DFT results

crystal	space group	experiment	method	computed band-gap energy [eV]
Mo3Ir	Pm-3n	band gap = 0 eV (a metal, no gap)	GGA-PBEsol	0.00